Compound; Space group; Method; Remark; Result; observed
monoclinic KPb2Cl5 (potassium lead chloride); P2_1/c; vdW-DF3-opt2; "it relaxed far from the starting structure; without LO-TO splitting"; ω_max(Γ) 214 1/cm; -
magnesium aluminum oxide spinel; -; RPBE; -; highest zone-centre mode frequency (LO/TO splitting included) 800 1/cm; -
cubic Sr(NO3)2 (strontium nitrate); Pa-3; r2SCANh; -; "shear modulus (isotropic average) 13.7 GPa; polycrystalline Young's modulus E 36.6 GPa; orientation-averaged Poisson's ratio 0.335; elastic stiffness coefficient c11 48.1 GPa; elastic stiffness coefficient c12 31.4 GPa; elastic stiffness coefficient c13 31.4 GPa"; shear modulus 11.5 GPa (293 K, Hill average of single-crystal elastic constants), Young's modulus 30.9 GPa (293 K, Hill average of single-crystal elastic constants), Poisson's ratio 0.347 (293 K, Hill average of single-crystal elastic constants), C11 42.55 GPa (293 K, ultrasonic), C12 29.21 GPa (293 K, ultrasonic)
kalininite (zinc thiochromite); -; DFT-PBE; -; volume 17.9 Å³ per atom; volume 17.78 Å³/atom (diffraction)